PBEsol gives ordered Cd₀.₄Hg₀.₄Zn₀.₂S (I4̄m2) ((001) plane strained biaxially by -1%) (remark: without LO-TO splitting) a highest zone-center phonon of 297 cm-1.

PBEsol gives TeO₃ (R3̄c) ((0001) plane strained biaxially by -3%) (remark: doubtful: two programs disagree under PBEsol) a volume of 11.2 Å³/atom. Experimentally, unstrained TeO3 (R-3c) has a volume of 11.35 Å³/atom (diffraction).

MS-B86bl gives SrMgS2O8 (P-3m1) an electron effective mass of 0.52 m_e.

SevenNet-0 (machine-learned potential) predicts that La3SnO (Pm-3m) (-1.6% biaxial strain in the (001) plane) has a volume of 25.7 Å³/atom.

HSE06 predicts that Na₂CdSnO₄ (I4̄) has a theoretical smallest direct gap of 3.135 eV.

PBEsol gives ordered Ga₀.₇₅Al₀.₂₅As₀.₅P₀.₅ (Cmm2) a volume of 21.4 Å³/atom.

r2SCAN gives LaSc2Zn (P4mm) a resistivity times mean free path, ρλ (in the basal plane) of 15.41 10⁻¹⁶ Ω m² and a resistivity times mean free path, ρλ (along c) of 23.41 10⁻¹⁶ Ω m².

LDA predicts that Cu₃S₂ (R32) has a Drude plasma energy (mean over directions) of 2.788 eV, a Drude plasma energy (in the basal plane) of 2.979 eV, a Drude plasma energy (along c) of 2.362 eV, a resistivity times mean free path, ρλ (mean over directions) of 11.41 10⁻¹⁶ Ω m², a resistivity times mean free path, ρλ (in the basal plane) of 9.978 10⁻¹⁶ Ω m² and a resistivity times mean free path, ρλ (along c) of 15.98 10⁻¹⁶ Ω m².

HSE06 predicts that Na₂LiWO₃F₃ (R3) has an electron effective mass of 2.82 m_e.

TASK predicts that ordered Mg₀.₇₅Zn₀.₂₅Se (P4̄3m) has an electron effective mass of 0.26 m_e.

rVV10 gives ordered SnS₀.₅SeTe₀.₅ (P3m1) a lowest optical phonon at the zone centre (negative if imaginary) of 23.49 cm⁻¹.

HSE06 gives chalcopyrite AgInSe₂ (uniaxial [110] strain of -3%) a lowest optical phonon at the zone centre (negative if imaginary) of 29.62 cm⁻¹.

PBEsol gives half-Heusler TiPtGe (F-43m) (+1% uniaxial strain along [001]) (remark: without LO-TO splitting) a highest zone-center phonon of 248 cm-1.

HISS predicts that FeSi₂ (P4/mmm) ((001) plane strained biaxially by -0.8%) has a lowest optical phonon at the zone centre (negative if imaginary) of 245.7 cm⁻¹.

HISS gives Zn₆TiO₈ (Fm3̄m) (+1.5% [111] uniaxial strain, lateral dimensions fixed) a theoretical band gap of 4.24 eV.

LDA gives Ta2V3Mn (R-3m) (on the lattice of Zr2V3Mn) a density of states within about 0.2 eV of the Fermi level of 0.502 states/eV per atom.

r2SCAN+D3(BJ)-ATM predicts that hexagonal BaCl₂ has a theoretical band gap of 5.08 eV.

rMS-RPBEl gives ordered Mg₀.₂₅Cd₀.₂₅Zn₀.₅S (I4̄2m) (uniaxial [110] strain of -0.75%) a volume of 22.3 Å³/atom.

r2SCAN predicts that ZnAlGaSe2STe (P1) has a transverse speed of sound in a polycrystal of 2.394 km/s and an elastic Debye temperature of 270.3 K.

r2SCAN+SOC predicts that MgWRh₂ (P4/mmm) ((100) plane strained biaxially by +4.5%) has a volume of 15.7 Å³/atom.

PBE0 predicts that argutite (GeO₂) ((110) plane strained biaxially by +2%) has a theoretical smallest direct gap of 3.857 eV. Measurements on unstrained GeO2 (rutile, P42/mnm) find a band gap of 4.6 eV.

r2SCAN+rVV10 gives Hf₂ZrTi₃N₆ (C2/m) (P = 6 GPa) a volume of 10.4 Å³/atom.

HSE06 predicts that ordered Sn₀.₄Ge₀.₆ (R3̄m) (remark: doubtful: it includes the strain energy of another functional's geometry) has a formation energy of 0.08 eV/atom.

r2SCAN+D3(BJ)-ATM predicts that BaScAgTe₃ (Cmcm) has an electron effective mass of 0.68 m_e.